Computed values

Q: What does r2SCAN+rVV10 give for Nb3 Te4 V2 [Cm]?
A: The formation energy is -0.47 eV/atom.

Task: estimate the a Pourbaix diagram (r2SCAN, with tabulated energies of ions and oxides) result for C6 Hf5 O2 Ta2 [R-3m] (pH: 7).
Answer: driving force to decompose in water at pH 7 and 1.23 V 5.37 eV per atom, share of its atoms other than O and H that dissolve or leave as gas at pH 7 and 1.23 V 46 % and volume of the solids with oxygen that it turns into at pH 7 and 1.23 V, over its own 1.4

Task: estimate the HSE06 with spin-orbit coupling where it matters, at 300 K result for O4 S1 Zn1 [P212121].
Answer: density-of-states mass of the electrons in HSE06 0.48 mₑ

Task: estimate the r2SCAN result for Ca4 Ge1 Sn1 [P21/m].
Answer: net magnetic moment 0.00 μB/atom

Q: What does HSE06 give for In2 Li1 Na1 Te4 [R-3m]?
A: The calculated band gap is 0.37 eV.

Q: What does r2SCAN give for B4 Eu1 Rh6 Y1 [Pmmm]?
A: The volume is 13.2 Å³/atom.

Q: What does the study of a defect (r2SCAN+rVV10, against HSE06's band edges) give for the H interstitial (H(i)) in wurtzite BeTe?
A: The defect's formation energy in mid-gap, under the growth that favours it is 1.61 eV.

Q: What does r2SCAN give for Cr1 Pt5 Si1 [P4/mmm]?
A: The density is 16.53 g/cm³, the energy above competing phases is 0 meV/atom, the cohesive energy is 5.74 eV/atom and the states at Fermi level is 0.87 per eV per atom.

Task: estimate the r2SCAN result for gamma′-TaCo3.
Answer: shear modulus 91 GPa and Young's modulus 244 GPa

Q: What does r2SCAN give for Mg5 Ni2 Sb2 Te4 Zn1 [R3m]?
A: The volume is 22.8 Å³/atom.

Q: What does r2SCAN give for C7 Sc6 Ta2 [C2/m]?
A: The shear modulus is 127 GPa and the Young's modulus is 309 GPa.

Q: What does r2SCAN+rVV10 give for Ag3 S4 V1 [P-43m] (elements: metals)?
A: The energy of the cheapest swap of two unlike atoms is 2.39 eV.

Q: What does r2SCAN give for YPt2Ga [P63/mmc]?
A: The volume is 18.6 Å³/atom.

Q: What does r2SCAN+rVV10 give for the (01-1) surface of (C3AsN3BrF7)(C3AsN3F8)3 [P1]?
A: The surface energy is 0.11 J/m2.

Task: estimate the HSE06 result for Cu1 K1 Se1 [P63/mmc].
Answer: net magnetic moment 0.00 μB/atom

Measurements on ZrO2 (baddeleyite, P21/c) find a density of 5.69 g/cm³. Measurements on ZrO2 (monoclinic, P21/c) find a cohesive energy of 7.63 eV per atom (atomization enthalpy at 298 K, thermochemical cycle).
Q: What does r2SCAN give for anatase-type ZrO2?
A: The density is 4.75 g/cm³, the energy above competing phases is 48 meV/atom and the cohesive energy is 7.48 eV/atom.

Task: estimate the r2SCAN result for alpha-Mg2P2O7.
Answer: electronic permittivity by r2SCAN 2.59

Task: estimate the r2SCAN result for the F18 Ga3 K4 Li3 Tl2 (11-20) surface [R-3m].
Answer: surface energy 0.37 J/m2

Task: estimate the r2SCAN result for Ca6 O8 Ta1 [Fm-3m].
Answer: volume 14.2 Å³/atom

Task: estimate the r2SCAN+D4 result for the Ge1 Lu1 Se3 (101) surface [P21/c] (remark: may be polar).
Answer: surface energy 0.25 J/m2

Task: estimate the r2SCAN result for the Al13 Li1 Na2 Te20 (1-10) surface [P1].
Answer: surface energy 0.16 J/m2

Q: What does r2SCAN give for Cu2B2O3I2 [P321]?
A: The net magnetic moment is 0.00 μB/atom.

Task: estimate the r2SCAN result for a neutral Ga vacancy (VGa) in Ga1 Ge1 Se1 [R-3m] (under gallium-rich conditions).
Answer: formation energy 2.65 eV

Q: What does r2SCAN+U give for Cu1 O22 Sc1 Ti10 [C2/m]?
A: The shear modulus is 47 GPa and the Young's modulus is 129 GPa.